Computed values

At the LDA level, hexagonal FeNiSi (space group No. 194) (compare: mixture) shows a volume in LDA of 10.35 Å³ per atom, a formation energy in LDA of -0.441 eV per atom and a largest moment on an atom in LDA of 1.32 μB. According to LDA, tetragonal BeCN2 (space group No. 119) (compare: structure) has a volume in LDA of 9.09 Å³ per atom and a formation energy in LDA of -0.643 eV per atom. At the LDA level, rhombohedral ZnTi(BO3)2 (space group No. 148) (compare: mixture) shows a volume in LDA of 8.76 Å³ per atom and a formation energy in LDA of -2.696 eV per atom. At the LDA level, delafossite-type NdCuO2 (compare: mixture) (remark: 4f levels left out) shows a volume in LDA of 16.47 Å³ per atom and a formation energy in LDA of -2.429 eV per atom. In experiments on it, the volume is 16.99 Å³/atom (diffraction). At the LDA level, tetragonal LiTlO2 (space group No. 141) (compare: structure) shows a volume in LDA of 11.45 Å³ per atom and a formation energy in LDA of -1.366 eV per atom. At the LDA level, tetragonal NaBaFe2O6 (space group No. 123) (compare: mixture) shows a volume in LDA of 10.46 Å³ per atom, a formation energy in LDA of -1.825 eV per atom and a largest moment on an atom in LDA of 2.25 μB. According to LDA, hexagonal YPdAs (space group No. 189) (compare: mixture) has a volume in LDA of 18.17 Å³ per atom and a formation energy in LDA of -1.265 eV per atom. According to LDA, jadeite (NaAlSi2O6) (space group No. 15) (compare: mixture) has a volume in LDA of 9.81 Å³ per atom and a formation energy in LDA of -3.110 eV per atom. Measurements on it find a volume of 10.02 Å³/atom (55 K, diffraction) and a formation enthalpy of -3030.9 kJ/mol (jadeite, 298 K). At the LDA level, tetragonal KPbIF2 (space group No. 107) (compare: structure) shows a volume in LDA of 22.65 Å³ per atom and a formation energy in LDA of -2.149 eV per atom. At the LDA level, rhombohedral UMo4Ir15 (space group No. 166) (compare: mixture) shows a volume in LDA of 14.36 Å³ per atom and a formation energy in LDA of -0.365 eV per atom. At the LDA level, rhombohedral CuF3 (space group No. 167) (compare: mixture) shows a volume in LDA of 10.77 Å³ per atom, a formation energy in LDA of -1.529 eV per atom and a largest moment on an atom in LDA of 0.69 μB. According to LDA, 2H-CsNiF3 (compare: structure) has a volume in LDA of 15.82 Å³ per atom, a formation energy in LDA of -2.277 eV per atom and a largest moment on an atom in LDA of 1.58 μB. Experimentally, it has a volume of 17.60 Å³/atom (diffraction). At the LDA level, tetragonal ZrCuSi2 (space group No. 129) (compare: mixture) shows a volume in LDA of 14.80 Å³ per atom and a formation energy in LDA of -0.615 eV per atom. According to LDA, hexagonal WB3P5 (space group No. 186) (compare: mixture) has a volume in LDA of 12.76 Å³ per atom and a formation energy in LDA of -0.432 eV per atom. According to LDA, monoclinic TaO2 (space group No. 14) (compare: mixture) has a volume in LDA of 11.25 Å³ per atom and a formation energy in LDA of -2.968 eV per atom. In the lab, TaO2 (I41/a) shows a volume of 11.31 Å³/atom (diffraction). According to LDA, triclinic Y2Th5O13 (space group No. 1) (compare: mixture) has a volume in LDA of 14.34 Å³ per atom and a formation energy in LDA of -4.114 eV per atom. At the LDA level, monoclinic NaNi2GeO6 (space group No. 12) (compare: mixture) shows a volume in LDA of 11.25 Å³ per atom, a formation energy in LDA of -1.491 eV per atom and a largest moment on an atom in LDA of 0.33 μB. At the LDA level, rhombohedral ordered WTe1.5Se0.5 (space group No. 160) (compare: mixture) shows a volume in LDA of 23.26 Å³ per atom and a formation energy in LDA of -0.208 eV per atom. At the LDA level, RhIr3S6 (space group R3) (compare: mixture) shows a volume in LDA of 15.74 Å³ per atom and a formation energy in LDA of -0.546 eV per atom. According to LDA, tetragonal LiAl(SO4)2 (space group No. 81) (compare: mixture) has a volume in LDA of 14.05 Å³ per atom and a formation energy in LDA of -2.134 eV per atom. At the LDA level, monoclinic La(CN2)I (space group No. 11) (compare: mixture) shows a volume in LDA of 18.54 Å³ per atom and a formation energy in LDA of -1.104 eV per atom. According to LDA, Y2Te3 (space group R-3m) (compare: structure) has a volume in LDA of 31.93 Å³ per atom and a formation energy in LDA of -1.371 eV per atom. According to LDA, tetragonal CePt4Al4 (space group No. 139) (compare: elements) has a volume in LDA of 16.46 Å³ per atom, a formation energy in LDA of -1.005 eV per atom and a largest moment on an atom in LDA of 0.00 μB. According to LDA, orthorhombic Rh2As (space group No. 62) (compare: structure) has a volume in LDA of 13.74 Å³ per atom and a formation energy in LDA of -0.391 eV per atom. At the LDA level, shandite-type Ni3Pb2Se2 (compare: mixture) shows a volume in LDA of 17.61 Å³ per atom, a formation energy in LDA of -0.267 eV per atom and a largest moment on an atom in LDA of 0.00 μB. Experimentally, it has a volume of 18.59 Å³/atom (diffraction). According to LDA, orthorhombic Sr2ThO4 (space group No. 55) (compare: mixture) has a volume in LDA of 16.14 Å³ per atom and a formation energy in LDA of -3.539 eV per atom. At the LDA level, rhombohedral BaRh2Zn (space group No. 166) (compare: structure) shows a volume in LDA of 17.94 Å³ per atom and a formation energy in LDA of -0.291 eV per atom. At the LDA level, BN (space group F-43m) (compare: structure) shows a volume in LDA of 5.74 Å³ per atom and a formation energy in LDA of -1.560 eV per atom. Measurements on BN (F-43m) find a volume of 5.91 Å³/atom (diffraction) and a formation enthalpy of -266.1 kJ/mol (cubic (c-BN), 298 K). At the LDA level, hexagonal ZrTa2B6 (space group No. 194) (compare: mixture) shows a volume in LDA of 9.15 Å³ per atom and a formation energy in LDA of -0.850 eV per atom. At the LDA level, orthorhombic SrAlO(BO3) (space group No. 19) (compare: mixture) shows a volume in LDA of 10.83 Å³ per atom and a formation energy in LDA of -3.205 eV per atom. According to LDA, orthorhombic Cs2RbCaF5 (space group No. 25) (compare: mixture) has a volume in LDA of 20.48 Å³ per atom and a formation energy in LDA of -3.306 eV per atom. At the LDA level, rock-salt ScAs (space group Fm-3m) (compare: elements) shows a volume in LDA of 19.18 Å³ per atom and a formation energy in LDA of -1.467 eV per atom. When it is measured, the volume is 20.39 Å³/atom (diffraction) and the formation enthalpy is -65.2 kcal/mol (NaCl structure).